DFT results

- magnesium germanium diarsenide (MgGeAs2) (I-42d): r2SCAN atomic volume 25 Å^3/atom
- 2H-SiC (P63mc), +1.5% biaxial strain in the (0001) plane: LAK atomic volume 11 Å^3/atom; vs lab value: unstrained SiC (P63mc): volume = 10.34 Å³/atom (diffraction)
- B2 ruthenium monoaluminide (Pm-3m), pressurized to 4 GPa: PET-OMat-S (machine-learned potential) atomic volume 13 Å^3/atom; vs lab value: RuAl (Pm-3m) at ambient pressure: volume = 13.39 Å³/atom (diffraction)
- zinc germanium dinitride (ZnGeN2) (R-3m): PBEsol atomic volume 10 Å^3/atom; vs lab value: ZnGeN2 (Pna21): volume = 11.40 Å³/atom (diffraction)